Simulation summary

| crystal | space group | case | theory | result | observed |
|---|---|---|---|---|---|
| strontium digallide | P6/mmm, no. 191 | lattice fixed to that of CaGa$_{2}$ | r²SCAN | total density of states (TDOS) at E$_{F}$ 0.430 states/eV per atom; mean carrier speed at the Fermi energy 6.793 10⁵ m/s | - |
| As2 Be1 Pb1 | R3m, no. 160 | lattice fixed to that of BeSnAs$_{2}$ | PBE+D3 | total density of states (TDOS) at E$_{F}$ 0.100 states/eV per atom | - |
| Ba1 Ca1 O4 Ru1 | I4mm, no. 107 | - | GGA-PBE | total density of states (TDOS) at E$_{F}$ 0.526 states/eV per atom; spin polarization ratio near the Fermi energy 21.63 %; largest local spin magnetic moment μ$_{spin}$ 0.691 μ_B | - |
| Al1 W3 | Fm$\bar{3}$m, no. 225 | - | DFT-LDA | total density of states (TDOS) at E$_{F}$ 0.826 states/eV per atom; mean carrier speed at the Fermi energy 4.864 10⁵ m/s | - |
| Co1 Cu2 Ti1 | P4mm, no. 99 | at 4.5 GPa | GGA-PBE | total density of states (TDOS) at E$_{F}$ 0.454 states/eV per atom | - |
| Co1 Fe2 Ni1 | P4/mmm, no. 123 | -1.5% uniaxial deformation along [100] | rev-vdW-DF2 | total density of states (TDOS) at E$_{F}$ 1.215 states/eV per atom; mean carrier speed at the Fermi energy 2.819 10⁵ m/s; spin polarization ratio near the Fermi energy -25.54 %; largest local spin magnetic moment μ$_{spin}$ 2.416 μ_B | - |
| SiGe | Fm-3m | on the lattice of SiSn | GGA-PBE | total density of states (TDOS) at E$_{F}$ 0.578 states/eV per atom | - |
| Bi1 Pb1 Pd1 | I4mm, no. 107 | ε$_{biax}$ = +1.5% in the (001) plane, all other strains zero | LDA (VWN) | total density of states (TDOS) at E$_{F}$ 0.445 states/eV per atom; mean carrier speed at the Fermi energy 8.343 10⁵ m/s | - |
| B1 P2 Sb1 | R3m, no. 160 | at 4.5 GPa | PBE+D3(BJ) | total density of states (TDOS) at E$_{F}$ 0.244 states/eV per atom; mean carrier speed at the Fermi energy 12.90 10⁵ m/s | - |
| terbium arsenide | Fm$\bar{3}$m, no. 225 | - | PW91 | total density of states (TDOS) at E$_{F}$ 0.963 states/eV per atom; mean carrier speed at the Fermi energy 4.124 10⁵ m/s; spin polarization ratio near the Fermi energy -47.39 %; largest local spin magnetic moment μ$_{spin}$ 6.814 μ_B | ordered moment 7.7 μB (powder, for Tb, neutron diffraction) |
| Co1 Mg1 O2 | R$\bar{3}$m, no. 166 | at 6 GPa | vdW-DF2 | total density of states (TDOS) at E$_{F}$ 0.685 states/eV per atom; mean carrier speed at the Fermi energy 1.271 10⁵ m/s; spin polarization ratio near the Fermi energy -100 %; largest local spin magnetic moment μ$_{spin}$ 2.563 μ_B | - |
| B1 tantalum carbide | - | -0.75% uniaxial deformation along [111] | GGA-PBEsol | total density of states (TDOS) at E$_{F}$ 0.319 states/eV per atom; mean carrier speed at the Fermi energy 9.628 10⁵ m/s; E$_{strained}$ − E$_{unstrained}$ 0.804 meV/atom; longitudinal stress in uniaxial tension (+) or compression (−) -3.215 GPa | - |